Simulation summary

CdZnAsI (R3m), (11-20) surface, 8.9 Å film by PBE => ionization potential 5.21 eV
monoclinic AlCl3 (No. 12), 2D sheet, 3 layers thick by HSE06@PBE => ionization potential 8.79 eV
(001) columbite-type SnO2 surface, 5.2-Å-thick slab by PBEsol => ionization potential 7.39 eV [lab value: SnO2 (P42/mnm): ionisation energy = 8.6 eV]
SnPtTeSSe2, 2D sheet by HSE06 (remark: doubtful) => ionization potential 5.87 eV
InGa3AlAs5 (Cm), (010) surface, 8.3 Å film by HSE06@PBE => ionization potential 5.41 eV
(11-20) rhombohedral MgZnO2 surface (No. 166), 6.0-Å-thick slab by PBE => ionization potential 4.63 eV
monoclinic In5GaSe6 (No. 8), 2D sheet, 2 layers thick by r²SCAN+D3(BJ) (remark: doubtful) => ionization potential 5.79 eV
Ga2AlAs3 (Imm2), (100) surface, 8.1 Å film by PBEsol => ionization potential 5.13 eV
(11-20) rhombohedral InBP2 surface (No. 160), 7.4-Å-thick slab by PBEsol => ionization potential 5.03 eV
HfSSe (Cm), sheet, 2 layers by LDA (remark: doubtful) => ionization potential 5.97 eV
cubic SrF2 (Fm-3m), (111) surface, 6.6 Å film by PBEsol => ionization potential 7.72 eV [lab value: SrF2 (Fm-3m): ionisation energy = 10.96 eV (printed as work function, counted from valence band top)]
(110) chalcopyrite CuInSe2 surface (No. 122), 10.2-Å-thick slab by PBE+D3(BJ) => ionization potential 4.97 eV [lab value: CuInSe2 (I-42d): ionisation energy = 5.65 eV (single crystal, (011) face, photoelectron spectroscopy)]
2H-WSSe (P63mc), sheet, 3 layers by LDA (remark: doubtful) => ionization potential 5.90 eV
MoO3-II (No. 11), 2D sheet, 2 layers thick by PBE0@PBE => ionization potential 9.96 eV [lab value: MoO3 (Pnma): ionisation energy = 9.5 eV]
(110) zinc-blende AlP surface, 17.4-Å-thick slab by r2SCAN => ionization potential 5.96 eV
rock-salt MgS (Fm-3m), (001) surface, 10.4 Å film by MS2 => ionization potential 5.76 eV